Computed values

With PBE0, we obtain for zinc-blende ZnS (F-43m) an isotropic shear modulus of 35.1 GPa, an effective isotropic Young modulus Y of 91.2 GPa, a Poisson's ratio of a randomly oriented polycrystal of 0.300, a C11 of 104 GPa, a C12 of 61.6 GPa and a C13 of 61.6 GPa. When it is measured, the shear modulus is 33 GPa (cubic, polycrystal, 293 K, isotropic average from single-crystal data), the Young's modulus is 74 GPa (polycrystal, standard CVD), the Poisson's ratio is 0.31 (cubic, polycrystal, 293 K), the C11 is 107.9 GPa (cubic, single crystal, 298 K) and the C12 is 65.3 GPa (zincblende, 300 K).

With optB86b-vdW, we obtain for CsCl-type RuZr a formation energy from the elements of -0.66 eV/atom. In experiments on it, the formation enthalpy is -150 kJ/mol (calorimetry).

With r2SCAN0, we obtain for orthorhombic ZnAs an a-axis lattice constant of 5.644 Å, a cell length b of 7.250 Å and a unit-cell parameter c of 7.557 Å. When it is measured, a = 5.679, b = 7.277, c = 7.559 Å (powder, X-ray diffraction, on the paper's own axes).

With r2SCAN0, we obtain for Al₂SiO₆H₂ (Pnma) an atomic volume of 8.0 A^3/atom.

Calculations on tetragonal MgF₂ with revTPSS yield an atomic volume of 11.1 A^3/atom. When it is measured, the volume is 10.88 Å³/atom (diffraction).

Calculations on YbPO4 (I41/amd) with r²SCAN yield an a-axis lattice constant of 6.823 Å and a unit-cell parameter c of 5.974 Å. In experiments on it, a = 6.824, c = 5.98 Å (zircon).

Calculations on MAX-phase V₂GeC with BEEF-vdW yield a C33 of 279 GPa, a C44 of 142 GPa and a C66 of 84.7 GPa.

With LDA, we obtain for BiSbTeSe₂ (R3m) an a-axis lattice constant of 4.131 Å and a unit-cell parameter c of 28.468 Å. Measurements on BiSbTeSe2 (R3m) find a = 4.16, c = 29.41 Å (powder XRD of crushed crystals).

Calculations on wurtzite-stannite CdCu₂SiS₄ with PBE0 yield a calculated energy band gap of 3.03 eV. Measurements on it find a band gap of 2.45 eV (orthorhombic).

With r2SCAN0, we obtain for β-FeSe (P4/nmm) (remark: in its own antiferromagnetic order) a net magnetization of 0.00 μ_B/atom.

With revPBE, we obtain for AlB2-type TaB₂ a longitudinal wave velocity vl of 6.76 km/s, a transverse sound speed cT of 3.97 km/s and a Debye temperature TD of 621 K. In experiments on TaB2 (P6/mmm), the Debye temperature is 452 K (calorimetric, low-temperature heat capacity).

Calculations on cubic ZrBaO₃ (Pm3̄m) with vdW-DF2 (remark: the highest polar mode's) yield a TO phonon frequency at Γ of 466 cm-1.

Calculations on paramelaconite (Cu₄O₃) with PBE yield an a-axis lattice constant of 5.923 Å and a unit-cell parameter c of 9.856 Å. When Cu4O3 (I41/amd) is measured, a = 5.84, c = 9.93 Å (paramelaconite, tetragonal).

With r²SCAN, we obtain for Th₂S₃ (Pnma) a cohesive energy per atom of 6.36 eV/atom.

With PBE0, we obtain for AlB2-type MnB₂ a Mn spin moment of 3.52 Bohr magnetons. Measurements on it find an ordered moment of 2.6 μB (powder, for Mn, neutron diffraction).

With AM05, we obtain for Au₂Ti (I4/mmm) a Ti spin moment of 0.00 Bohr magnetons.